Simulation summary

According to r²SCAN+U, monoclinic Mn<sub>2</sub>CoF<sub>6</sub> in C2/c has an E<sub>form</sub> of -2.72 eV per atom.
At the r2SCAN level, hexagonal lithium metaaluminate in P6<sub>3</sub>mc shows a V/N of 8.1 A^3/atom. As measured, LiAlO2 (P41212) has a volume of 10.43 Å³/atom (345 K, diffraction).